Simulation summary

1. SnGeSi2O8 (space group Pm), under biaxial strain of -1.5% in the (001) plane: LDA calculated energy gap 2.32 eV
2. CsBi (space group P21/c), +6.75% shear strain between [001] and [010]: HSE06 calculated energy gap 0.74 eV
3. delafossite CuTaN2 (space group R-3m), -3% uniaxial strain along [1-100]: LDA (VWN) calculated energy gap 0.25 eV; vs expt.: unstrained CuTaN2 (delafossite, R-3m): band gap = 1.5 eV (powder, diffuse reflectance)
4. TiSnTe4 (space group P2/m): vdW-DF-cx calculated energy gap 0.00 eV
5. Si3GeP4SeO (space group P1): mBJ calculated energy gap 1.27 eV
6. MoReS3Se (space group P3m1), under biaxial strain of +3% in the (0001) plane: PBE+D3(BJ) calculated energy gap 0.00 eV
7. MnGaGe (space group P4/nmm), -0.5% biaxial strain in the (100) plane: LDA calculated energy gap 0.00 eV
8. MgCdZn2S4 (space group P3m1), -1% uniaxial strain parallel to [0001]: PBE0@PBE calculated energy gap 3.35 eV
9. alpha-cadmium(II) sulfate, under biaxial strain of +3% in the (001) plane: AM05 calculated energy gap 2.77 eV
10. Ru3PtPdNi (space group Pmm2), +2% biaxial strain in the (001) plane, other dimensions held: PBE calculated energy gap 0.00 eV
11. LaLuY2O6 (space group Pm): PBEsol calculated energy gap 3.94 eV
12. Si4CGe3 (space group Amm2), -1.6% uniaxial strain parallel to [010]: rVV10 calculated energy gap 0.00 eV
13. ordered Sr0.5Ca0.5O (space group P4/mmm): HSE06@PBE calculated energy gap 5.22 eV
14. Mg3Cd4SeTe6 (space group Cm), under biaxial strain of +2% in the (001) plane: HSE06@PBE calculated energy gap 1.92 eV
15. Ag5CuGe2 (space group Pmm2): r2SCAN calculated energy gap 0.00 eV
16. anatase titania, uniaxially strained by +2% along [001], zero transverse strain: GW (G₀W₀@PBE) calculated energy gap 3.70 eV; vs expt.: unstrained TiO2 (anatase, I41/amd): band gap = 3.2 eV (bulk)